r²SCAN+U+rVV10 gives AlWO2Cl4 (C2/m) a maximum local magnetic moment of 0.39 μB, a μ0M of 0.00 T and a magnetic energy difference ΔE = E_other − EFM (lowest-energy other order) of -2 meV per magnetic atom.
r²SCAN+rVV10 gives bismuth (Cmce) a mean atomic volume of 35.4 Å³/atom. In experiments on Bi (R-3m), the volume is 34.99 Å³/atom (4 K, diffraction).